Crystal	Symmetry	Case	Functional	Remark	Result	experiment
CaCdBi4O12	No. 6	neutral Vac_O center (site 2 of 8), 36-atom supercell, referenced to the pure elements	MACE-MPA-0 (machine-learned potential)	-	formation energy 0.73 eV	-
ZrO2	No. 137	N_O center, 1/16 substitution	MACE-MPA-0 (machine-learned potential)	-	substitution energy 4.94 eV	-
FeNiSi4(11-20)	No. 166	5.7 Å thick film	PBEsol	doubtful	density of states within about 0.2 eV of the Fermi level 0.511 states/eV per atom	-
LaCoSi	-	(100) slab, ~8 Å thick, indexed on the ordered crystal's axes, outermost Si replaced by Pb	PBE	-	mean distance to the nearest neighbour 2.528 Å; height between the outermost atoms 7.179 Å; distance from a replaced site to the nearest atom of the rest of the film 2.639 Å	-
SbAs	No. 160	-	PBEsol	-	density of states within about 0.4 eV of the Fermi level 0.198 states/eV per atom	-
PbSO3	No. 11	-	MACE-MPA-0 (machine-learned potential)	-	volume 15.8 Å³ per atom	volume 14.77 Å³/atom (diffraction)
MoS2	-	As_S center in a sheet, 1/24 substitution	PBE	-	work function 5.92 eV	-
rutile TiO2	No. 136	Ta_Ti center, 1/8 substitution	HSE06	doubtful: the moment doesn't fit the electron count, so bands are partly filled on this k-mesh	calculated widest gap near the Fermi level 3.304 eV; calculated gap between filled and empty levels 0.000 eV; net spin moment of the cell 0.750 μB; largest spin moment on one atom 0.128 μB	undoped TiO2 (rutile, P42/mnm): band gap 3.05 eV (crystalline)
Zr4Co4BiSb3	P-43m	neutral Co interstitial, 24-atom cell	PBE	-	largest shift of a host atom 0.077 Å	-
Hf2ZrSe3Te3	Cm	sheet, 1 layer	PBE+D3(BJ)	-	density of states within about 0.2 eV of the Fermi level 0.186 states/eV per atom	-
ordered Sn0.5Si0.5O2	No. 31	-	PBE+D3(BJ)	doubtful: it includes the strain energy of another functional's geometry	formation energy -1.96 eV per atom	-
rutile SnO2	P42/mnm	(110) surface, 13.5 Å film	TPSS	-	electron affinity 6.46 eV	SnO2 (P42/mnm): electron affinity 4.45 eV
ordered Si0.25Ge0.75(11-20)	No. 160	H-passivated thin film, t = 8.0 Å	HSE06@PBE	-	calculated band gap 1.71 eV	-
Ca2P(11-20)	No. 166	14.6 Å thick film	PBE	-	surface energy 0.64 J/m²	-
CoSe	P63/mmc	(10-10) surface, 12.3 Å film	LDA	-	density of states within about 0.2 eV of the Fermi level 0.863 states/eV per atom	-
KLi2PS4(100)	No. 121	16.3 Å thick film	PET-OMat-S (machine-learned potential)	-	surface energy 0.24 J/m²	-
GaP	R-3m	-	PBE	-	volume 21.0 Å³ per atom	GaP (F-43m): volume 20.24 Å³/atom (diffraction)
InAlCO	No. 156	-	PBEsol	-	calculated band gap 0.00 eV	-
ScSbSeTe2	-	neutral Se_Sb center in a sheet, 35-atom supercell	PBEsol	doubtful	work function 5.73 eV	-
cubic TaC(001)	-	6.7 Å thick film	PBEsol	-	mean distance to the nearest neighbour 2.152 Å; distance between the film's outermost nuclei 4.616 Å; shortest distance between two atoms 2.075 Å	-
In9Al2GaSe12	No. 157	-	vdW-DF2	-	electron effective mass 0.09 electron masses	-
ordered Ta0.125Nb0.875N	No. 42	neutral Vac_Nb center (site 1 of 4), 32-atom supercell, referenced to the pure elements	PBEsol	-	formation energy 3.87 eV	-
ordered In0.75Ga0.25N	No. 6	Pb_In center (site 3 of 3), doped with 16.7% lead	PW91	doubtful	net spin moment of the cell 0.087 μB; largest spin moment on one atom 0.016 μB	-
ordered InTe0.25Se0.625S0.125	No. 6	-	MACE-MPA-0+D3(BJ) (machine-learned potential)	-	volume 31.0 Å³ per atom	-